Calculated properties

When CuAu-I AlGaAs2 (-2% (001) biaxial strain) is calculated with LDA, the strain energy is 6.913 meV atom⁻¹ and the average in-plane stress (tensile positive) is -2.543 GPa.

We ran MS2 on β-copper monochloride and found that its mean atomic volume is 19.4 Å^3/atom. Measurements on it find a volume of 21.25 Å³/atom (diffraction).

We ran PET-OMat-S+D3(BJ) (machine-learned potential) on Yb2Ti2O7 (ytterbium dititanate) (Fd-3m, no. 227) (+1.5% (001) biaxial strain) and found that its mean atomic volume is 11.6 Å^3/atom. Experimentally, unstrained Yb2Ti2O7 (Fd-3m) has a volume of 11.48 Å³/atom (293 K, diffraction).

We ran PBE on TaNbP2 (Imm2) (-1% uniaxial strain along [010]) and found that its strain energy is 1.331 meV atom⁻¹ and its uniaxial stress σ (positive in tension) is -2.493 GPa.

When Ga3PSb2 (Imm2, no. 44) (-1.2% (010) biaxial strain) is calculated with r2SCAN (remark: without LO-TO splitting), the highest Γ-point phonon frequency is 354 cm-1.

When WSSe (Cm) (+3% uniaxial strain along [010]) is calculated with GFN1-xTB (tight binding), the hole conductivity effective mass (directional harmonic mean) is 0.588 mₑ, the strain energy is 8.546 meV atom⁻¹ and the uniaxial stress σ (positive in tension) is 4.938 GPa.

When Zn2CdS2Se (P3m1, no. 156) ((0001) biaxial strain, ε_∥ = +2.4%, ε_⊥ = 0) is calculated with HSE06@PBE, the computed E_g (direct) is 1.598 eV.

When CaGa2 (P63/mmc) (+2% biaxial strain in the (0001) plane, other dimensions held) is calculated with r2SCAN (remark: without LO-TO splitting), the highest Γ-point phonon frequency is 231 cm-1.